Calculated properties

compound	symmetry	system	method	remark	result	observed
Ca$_4$AsPF$_2$	Pmm2, no. 25	-	MS0	-	volume 22 A^3/atom	-
Ta$_4$NbVC$_3$	P3m1, no. 156	-	MACE-MPA-0 (machine-learned potential)	-	volume 13 A^3/atom	-
BaNi3	R-3m	-	OFR2	-	computed band gap 0.0 eV	-
SrZnOTe	P6$_3$mc, no. 186	+1.5% (10$\bar{1}$0) biaxial strain	r2SCAN meta-GGA	-	static dielectric constant 11	-
PbBr$_2$	P3m1, no. 156	-	DD-RSH-CAM	-	computed band gap 4.0 eV	PbBr2 (Pnma): optical gap = 3.97 eV (8 K, polarized reflectance)
TiNb$_2$RuN$_4$	P$\bar{3}$m1, no. 164	-	SevenNet-0 (machine-learned potential)	-	Hill-averaged shear modulus G$_H$ 94.82 GPa; Young's modulus E in the Hill approximation 254.3 GPa; C11 420.3 GPa; C12 193.5 GPa; C13 201.8 GPa; C33 363.3 GPa	-
MgCdZnTe$_3$	P6$_3$mc, no. 186	-	r2SCAN meta-GGA	without LO-TO splitting	highest optical phonon frequency at Γ 282 cm-1	-
CdZn$_5$Te$_6$	R3m, no. 160	-	r2SCAN+rVV10	-	computed band gap 1.5 eV	-
ordered GaAs$_{0.2}$Sb$_{0.8}$	R3m, no. 160	-	PET-OMAD-S (machine-learned potential)	-	C44 24.08 GPa; ν (Hill average) 0.273; H$_V$ (empirical estimate) 4.114 GPa; longitudinal sound velocity v$_l$ (polycrystalline) 3.970 km/s; transverse wave speed c$_T$ in a polycrystalline solid 2.219 km/s; θ$_D$ from the mean sound velocity 244.2 K	-
As2SSe2	C2/m	-	rVV10	-	volume 24 A^3/atom	-
Cs$_2$KCo$_3$Se$_6$	C2/m, no. 12	-	DFT (PBEsol)	-	volume 22 A^3/atom	-
Zr$_2$SiAsTe$_2$	P$\bar{4}$m2, no. 115	+2.25% (001) biaxial strain	HSE06+D3(BJ)	doubtful: it relaxed to a cell whose proportions differ from the given one's by over 8%	volume 20 A^3/atom	-
Sc$_2$MnRu$_2$Sn	P$\bar{3}$m1, no. 164	-	HSE06 hybrid DFT	-	C13 69.80 GPa; C33 248.2 GPa; C44 84.78 GPa; maximum local spin moment 4.171 Bohr magnetons; ν (Hill average) 0.239; longitudinal sound velocity v$_l$ (polycrystalline) 5.694 km/s	-
Ta$_2$Se	P4/nmm, no. 129	-2.4% [110] uniaxial strain, lateral dimensions fixed	rVV10	-	DOS near E$_F$ (about ±0.2 eV) 0.711 states/eV per atom; strain energy E$_s$ 9.647 meV/atom; stress along the uniaxial loading direction (positive for tension) -6.643 GPa	-
ordered ZnGePSb$_{0.5}$As$_{0.5}$	P1, no. 1	-	WC	-	volume 22 A^3/atom	-
ordered Cd$_{0.75}$Hg$_{0.25}$Se	P$\bar{4}$3m, no. 215	-	B1WC	doubtful: it includes the strain energy of another functional's geometry	mixing enthalpy with respect to F$\bar{4}$3m CdSe and F$\bar{4}$3m HgSe 6.353 meV/atom	-
ScGa2Al2N5	R3m	+1% biaxial strain in the (0001) plane	DFT (PBEsol)	-	strain energy E$_s$ 2.829 meV/atom; average in-plane stress (tensile positive) 3.858 GPa	-
YSeO$_3$F	P2$_1$/m, no. 11	-1.5% axial strain in the [100] direction	r2SCAN meta-GGA	-	frequency of the lowest Γ-point optical mode (negative values denote imaginary frequencies) 49.42 cm-1; mean electronic dielectric constant ε$_∞$ 2.822; directionally averaged long-wavelength refractive index 1.680	-
TaAl$_4$	I4/m, no. 87	-	HSE06 hybrid DFT	-	DOS near E$_F$ (about ±0.2 eV) 0.436 states/eV per atom	-
AgCu$_2$AlS$_4$	I$\bar{4}$2m, no. 121	-	PET-OMat-S (machine-learned potential)	-	formation energy from the elements -0.4 eV atom⁻¹	-
ZrSnO$_4$	P2$_1$2$_1$2$_1$, no. 19	-	r2SCAN meta-GGA	-	average distance from Sn to its 7 nearest neighbors 2.144 Å	-
NbTi$_2$Mo	Fm$\bar{3}$m, no. 225	-	PET-MAD-S 1.6 (machine-learned potential)	-	frequency of the lowest Γ-point optical mode (negative values denote imaginary frequencies) 126.7 cm-1	-
Ta$_4$Cr	R$\bar{3}$m, no. 166	lattice fixed to that of V$_4$Cr	DFT-LDA	-	DOS near E$_F$ (about ±0.2 eV) 0.793 states/eV per atom	-
ZnAsS$_3$	C2/m, no. 12	(001) biaxial strain, ε$_∥$ = +1.5%, ε$_⊥$ = 0	PBEsol+D3(BJ)	-	strain energy E$_s$ 3.826 meV/atom; average in-plane stress (tensile positive) 2.244 GPa	-